First-principles data

| formula | space group | system | functional | remark | calculated band gap [eV] | experiment |
|---|---|---|---|---|---|---|
| Ni₂CuIn₂ | P3̄m1 | +3% (0001) biaxial strain, out-of-plane dimension fixed | DFT (PBEsol) | - | 0.00 | - |
| Cd₆Ni | R3̄ | - | HSE12s | - | 0.00 | - |
| GeSiCSn | I2₁2₁2₁ | uniaxial [010] strain of +2% | GW (G0W0@r2SCAN) | - | 0.94 | - |
| GaAlPAs | Pmm2 | +2.25% (100) biaxial strain, out-of-plane dimension fixed | GW (G0W0@r2SCAN) | - | 1.90 | - |
| Rb₂TlScCl₆ | P4/mmm | - | HSE06 hybrid DFT | - | 0.00 | - |
| FeRh₄AuGa₂ | P4/mmm | in the unit cell of FeRh₄CuGa₂ | PBEsol+DMFT | - | 0.00 | - |
| Mg₄Pt₂PdIn | R3̄m | - | HSE06 hybrid DFT | - | 0.00 | - |
| KPdF₆ | R3̄m | - | vdW-DF3-opt1 | - | 0.00 | - |
| CsRbO8BrCl | R3m | - | evGW0@r2SCAN | - | 8.69 | - |
| ordered Sn₁.₅Si₁.₅C₄ | R3m | - | HSE06 hybrid DFT | - | 0.00 | - |
| Co₇Pd | P6̄m2 | under biaxial strain of +0.5% in the (101̄0) plane | PBEsol+DMFT | - | 0.00 | - |
| Hf₂NiSi₂ | C2/m | under biaxial strain of +2.4% in the (001) plane | HSE12s | - | 0.00 | - |
| double perovskite Ba₂MgMoO₆ | - | - | AM05 | - | 2.24 | band gap 2.7 eV (powder, diffuse reflectance) |
| TiTa₅Ge₃ | R3 | under biaxial strain of +0.8% in the (0001) plane | HSE06 hybrid DFT | - | 0.00 | - |
| chalcopyrite cadmium germanium diphosphide | - | +2.4% (110) biaxial strain, out-of-plane dimension fixed | DD-r2SCANH | - | 1.28 | CdGeP2 (chalcopyrite, I-42d): band gap 1.72 eV (300 K, direct, undoped) |
| Pb₂BiI | R3̄m | - | CAM-B3LYP | doubtful: it relaxed to a cell whose proportions differ from the given one's by over 8% | 1.23 | - |
| TiIrCoPt | F4̄3m | - | r2SCAN meta-GGA | - | 0.00 | - |
| Ti₄MoGeSi₂ | Cmmm | - | HISS | - | 0.00 | - |
| CaCdMn₈As₄ | P2/m | - | HSE12 | - | 0.00 | - |
| chromium mononitride | I4/mmm | under biaxial strain of +1% in the (110) plane | r2SCAN meta-GGA | - | 0.00 | - |
| Rh₃Ni₃Ru₂Al₈ | P4/mmm | +1% (001) biaxial strain, out-of-plane dimension fixed | v2-sregTM | - | 0.00 | - |
| C₇H₇BrN₂S | P1̄ | - | DD-RSH-CAM | - | 6.07 | - |
| Cd₄SSeTe₂ | P4̄m2 | - | WC | - | 0.39 | - |
| K₂HfBr₅I | I4mm | - | SCAN | - | 3.01 | - |